Computed values

Within MACE-MPA-0 (machine-learned potential), CaGaSiH (No. 156) (biaxially strained by -3% in the (0001) plane) is found to have an atomic volume of 16.3 Å³/atom. As measured, unstrained CaGaSiH (P3m1) has a volume of 17.26 Å³/atom (diffraction). SrCaCd₄P₄ (No. 12) was studied in PET-OMAD-S (machine-learned potential), where its atomic volume equals 22.4 Å³/atom. tetragonal PbTiO3 (P4mm) (+0.8% biaxial strain in the (001) plane) was studied in PW91+SOC (remark: doubtful: it relaxed to a cell whose proportions differ from the given one's by over 8%), where its atomic volume equals 14.0 Å³/atom. Experimentally, unstrained PbTiO3 (P4mm) has a volume of 12.63 Å³/atom (diffraction). Within r²SCAN, antifluorite Rb₂S is found to have an atomic volume of 38.9 Å³/atom. Experiment gives it a volume of 37.31 Å³/atom (diffraction). Within LDA, NaPb (P4/mmm) is found to have an atomic volume of 26.0 Å³/atom. As measured, NaPb (I41/acd) has a volume of 31.04 Å³/atom (diffraction). D022 NbGa₃ was studied in PBE, where its atomic volume equals 16.2 Å³/atom. Experiment gives NbGa3 (I4/mmm) a volume of 15.69 Å³/atom (diffraction). Cs₂PtI₆ (No. 225) was studied in PBEsol, where its atomic volume equals 39.9 Å³/atom. As measured, it has a volume of 40.73 Å³/atom (diffraction). CSi₇ (No. 121) was studied in PBEsol, where its atomic volume equals 17.0 Å³/atom. B1 HfN (uniaxial strain ∥ [001]: +3%) was studied in r²SCAN, where its atomic volume equals 11.8 Å³/atom. In experiments on unstrained HfN (Fm-3m), the volume is 11.53 Å³/atom (diffraction). Within PBEsol, MgCu2 (P6/mmm) is found to have an atomic volume of 13.9 Å³/atom. As measured, MgCu2 (Fd-3m) has a volume of 14.42 Å³/atom (diffraction). Within PBE, hexagonal TiB₂ is found to have an atomic volume of 8.5 Å³/atom. As measured, TiB2 (P6/mmm) has a volume of 8.55 Å³/atom (diffraction). ScInN₂ (No. 166) was studied in PET-OMat-S+D3(BJ) (machine-learned potential), where its atomic volume equals 12.0 Å³/atom.